{"formula": "ScBi2TiO6", "sg": "R3", "xc": "SevenNet-l3i5 (machine-learned potential)", "remark": "without LO-TO splitting", "top optical phonon [cm-1]": 556}
{"formula": "B3Sb2As", "sg": "Imm2", "case": "biaxial ε_∥ = +1.5%, (001) plane", "xc": "PBEsol", "remark": "without LO-TO splitting", "top optical phonon [cm-1]": 651}
{"formula": "WCoNiSi6", "sg": "P3m1", "xc": "PBEsol", "density of states within about 0.2 eV of the Fermi level [states/eV per atom]": 0.277}
{"formula": "In2GaAlSe6", "sg": "P-6m2", "xc": "MACE-MPA-0 (machine-learned potential)", "shear modulus (Hill average) [GPa]": 13.57, "Young's modulus (Hill average) [GPa]": 37.76, "elastic constant C11 [GPa]": 77.78, "elastic constant C12 [GPa]": 68.37, "elastic constant C13 [GPa]": 32.43, "elastic constant C33 [GPa]": 97.71}
{"formula": "GeBeSeTe", "sg": "P-6m2", "xc": "rev-vdW-DF2", "volume [Å³/atom]": 26.7}
{"formula": "Ta5N6", "sg": "P6_3/mcm", "case": "biaxial ε_∥ = +4.5%, (10-10) plane", "xc": "rev-vdW-DF2", "theoretical band gap [eV]": 0.00}
{"formula": "LaCrNi2Tl6", "sg": "Pmmn", "xc": "PBE", "energy of formation [eV/atom]": 0.09}
{"formula": "InGaAlN3", "sg": "Cm", "xc": "r2SCAN", "volume [Å³/atom]": 12.3}
{"formula": "Au2Na3Ag3Se4", "sg": "Cm", "xc": "HSE06@PBE", "theoretical smallest direct gap [eV]": 1.361}
{"formula": "Ta3VO10", "sg": "Amm2", "case": "+4.5% shear deformation between [001] and [100]", "xc": "PBEsol", "energy relative to the unstrained cell [meV/atom]": -0.750, "shear stress [GPa]": -0.087}
{"formula": "Re3Co5", "sg": "Pmm2", "xc": "MACE-MPA-0 (machine-learned potential)", "shear modulus (Hill average) [GPa]": 100.4, "Young's modulus (Hill average) [GPa]": 266.6}
{"formula": "HZO", "sg": "P2_1", "case": "biaxial ε_∥ = +2.4%, (001) plane", "xc": "HSE06@PBE", "theoretical band gap [eV]": 5.83}
{"formula": "ZnCu", "sg": "P4mm", "experiment": "ZnCu (Pm-3m): band gap 0 eV (metallic, no gap)", "xc": "vdW-DF2", "theoretical band gap [eV]": 0.00}
{"formula": "BaCaTi2O6", "sg": "Fm-3m", "case": "biaxial ε_∥ = -1.5%, (111) plane", "xc": "vdW-DF-cx", "theoretical smallest direct gap [eV]": 1.802}
{"formula": "NbOSe", "sg": "Cmmm", "xc": "AM05", "density of states within about 0.2 eV of the Fermi level [states/eV per atom]": 0.540}
{"formula": "AuCu2AsSe3S", "sg": "Cm", "case": "uniaxial [001] strain of +1.5%", "xc": "PBE", "volume [Å³/atom]": 22.8}
{"formula": "AlBNP", "sg": "R3m", "xc": "r2SCAN+D3(BJ)", "theoretical band gap [eV]": 1.05}
{"formula": "GeS", "case": "sheet, +2.4% biaxial strain in its plane", "xc": "GLLB-SC", "hole mass (harmonic mean over directions) [m_e]": 0.761}
{"formula": "GeSi9", "sg": "Imm2", "case": "+2.25% shear deformation between [100] and [001]", "xc": "PBEsol", "energy relative to the unstrained cell [meV/atom]": 2.388, "shear stress [GPa]": 1.653}
{"formula": "In6GaAlN8", "sg": "Pm", "xc": "GFN1-xTB (tight binding)", "volume [Å³/atom]": 16.1}
{"formula": "cubic KTO", "case": "uniaxial [110] strain of +3%", "experiment": "unstrained KTaO3 (Pm-3m): electronic permittivity 4.3 (single crystal, infrared reflectivity); unstrained KTaO3 (cubic perovskite, Pm-3m): refractive index 2.24 (single crystal, paraelectric phase)", "xc": "LDA", "lowest optical phonon at the zone centre (negative if imaginary) [cm⁻¹]": -35.96, "mean electronic relative permittivity": 5.515, "long-wavelength refractive index (mean over directions)": 2.348}
{"formula": "Cs2PtAuF6", "sg": "Fm-3m", "xc": "SevenNet-l3i5 (machine-learned potential)", "energy of formation [eV/atom]": -1.78}
{"formula": "GeSiCSn", "sg": "P3m1", "case": "-2.4% uniaxial strain along [11-20], other dimensions held", "xc": "PBE", "density of states within about 0.2 eV of the Fermi level [states/eV per atom]": 0.077, "energy relative to the unstrained cell [meV/atom]": 6.548, "uniaxial stress, positive in tension [GPa]": -4.468}
{"formula": "ZnSnN2", "sg": "P-4m2", "xc": "PET-OMat-S (machine-learned potential)", "energy of formation [eV/atom]": -0.01}